First-principles data

Formula; Symmetry; Case; Method; Volume [Å³ per atom]; observed
Nb; Im-3m; -; DFT (PBE); 18.1; volume = 18.56 Å³/atom (diffraction)
AuSi4; Ccce; -; DFT (PBEsol); 16.0; -
NbTaAl6; P4/mmm; at 16 GPa; r2SCAN+SOC; 14.3; -
Hf3W3Al2C4; P-3m1; -; PET-OMat-S (machine-learned potential); 13.7; -
ordered Sn0.5Si0.5O2; Pc; -1% (001) biaxial strain; TPSS; 15.9; -
ordered Hf0.25Ti0.75O2; C222; uniaxially strained by +1.5% along [100]; DFT-LDA; 11.7; -
ordered W0.5Mo0.5O3; P4mm; +2.4% (001) biaxial strain; DFT (PBE); 14.8; -
cubic perovskite strontium zirconium oxide; -; -; r2SCAN meta-GGA; 14.3; SrZrO3 (Pnma): volume = 13.79 Å³/atom (diffraction)
ordered Mg0.75Zn0.25O; Pm-3m; uniaxially strained by -1.2% along [111]; rigid-ion Morse (force field); 9.4; -
ordered PtGe0.5Si0.5; Pmc21; -; DFT (PBEsol); 15.8; -
Hg2GaAlO4; P2/m; at 7.5 GPa; PET-OMAD-S (machine-learned potential); 11.9; -
AlB2P3; P3m1; -; PBE+D3(BJ); 15.3; -
Ti3MoCN; Imm2; +3% uniaxial strain along [010]; r2SCAN meta-GGA; 13.1; -
AuCu3Sn4; C2; +1% (001) biaxial strain; r2SCAN meta-GGA; 19.9; -
β-tin monotelluride; -; -; PET-MAD-S 1.6 (machine-learned potential); 32.6; volume = 31.11 Å³/atom (diffraction)
ordered TiGa0.5Al0.5; Cmmm; -; DFT (PBE); 16.0; -
auricupride (AuCu3); -; -; DFT (PBEsol); 12.8; volume = 13.08 Å³/atom (diffraction)
1T-hafnium(IV) selenide; -; -; rev-vdW-DF2; 25.3; -
ordered Ga0.5Al0.5Sb; P3m1; -; PBE+D3(BJ); 29.3; -
theta-aluminium oxide; -; -0.8% (001) biaxial strain; DFT (PBEsol); 9.3; unstrained Al2O3 (C2/m): volume = 9.37 Å³/atom (diffraction)
B2 NiMn; Pm-3m; -; WC; 11.9; volume = 13.23 Å³/atom (diffraction)
KBe2BO3F2; R-3c; uniaxially strained by +1.2% along [0001]; DFT (PBEsol); 12.0; unstrained KBe2BO3F2 (R-3c): volume = 11.75 Å³/atom (291 K, diffraction)
Mg2GeSiO6; R3; -; MACE-MPA-0 (machine-learned potential); 9.6; -
RuIrGeSi; Pmn21; -; SevenNet-0 (machine-learned potential); 14.7; -
GeSiO4; Cmmm; -; BLYP; 9.3; -
AgAsSe2; R-3m; at 2 GPa; DFT (PBE); 21.2; AgAsSe2 (R-3m) at ambient pressure: volume = 22.54 Å³/atom (diffraction)
ordered Sn0.125Ge0.125Si0.75; R3m; -; PET-OMat-S (machine-learned potential); 22.4; -
YLuAl2O6; P-3m1; -2.4% biaxial strain in the (0001) plane; MACE-MPA-0 (machine-learned potential); 11.5; -
LuAlP2; P3m1; -; DFT (PBE); 25.0; -
ordered Cs0.5Li1.5O; P-3m1; -; SevenNet-l3i5 (machine-learned potential); 20.6; -
BaCoSO; Cmcm; spin-unpolarized; DFT (PBEsol); 17.7; -
Gd5AgS8; I-4; -; PBE+U; 21.4; -